DFT results

According to DFT-PBEsol, Cd2 Mg1 S3 (space group Immm) (sheared by +1.5% between the [010] and [001] axes) (remark: without LO-TO splitting) has a highest phonon wavenumber at q = 0 (without LO–TO splitting) of 257 cm-1.

According to DFT-PBEsol, NaCl-type gallium(III) nitride (+1.5% equibiaxial strain in (110)) (remark: without LO-TO splitting) has a highest phonon wavenumber at q = 0 (without LO–TO splitting) of 231 cm-1. Experimentally, unstrained GaN (F-43m) has a highest zone-centre phonon of 552 cm⁻¹.

At the DFT-PBEsol level, MoPdNi4 (space group F-43m) (remark: without LO-TO splitting) shows a highest phonon wavenumber at q = 0 (without LO–TO splitting) of 448 cm-1.

At the DFT-PBEsol level, Mg1 O4 Zn3 (space group Cmmm) (remark: without LO-TO splitting) shows a highest phonon wavenumber at q = 0 (without LO–TO splitting) of 521 cm-1.